Simulation summary

compound	symmetry	system	theory	volume [Å³ per atom]	experimental value
orthorhombic Ru-Co-Al compound Ru2CoAl3	No. 47	-	PET-OMat-S (machine-learned potential)	13	-
trigonal ScGe2SbTe5	No. 156	-	rev-vdW-DF2	29	-
Li2NbPO6	R3	-	GGA-PBE	10	-
monoclinic ordered W0.25Mo0.75N	No. 10	+3% uniaxial deformation along [010]	PET-MAD-S 1.6 (machine-learned potential)	10	-
hcp Al	P63/mmc	-	GGA-PBE	17	Al (Fm-3m): volume = 16.60 Å³/atom (diffraction)
titanium nitride (TiN)	-	-	DFT-LDA	9	volume = 9.51 Å³/atom (diffraction)
orthorhombic iridium germanide IrGe	No. 62	biaxial ε_∥ = +1%, (001) plane	r²SCAN	16	unstrained IrGe (Pnma): volume = 15.37 Å³/atom (diffraction)
monoclinic ordered Ge0.75Si0.25O2	No. 12	-2.4% uniaxial deformation along [001]	GGA-PBEsol	9	-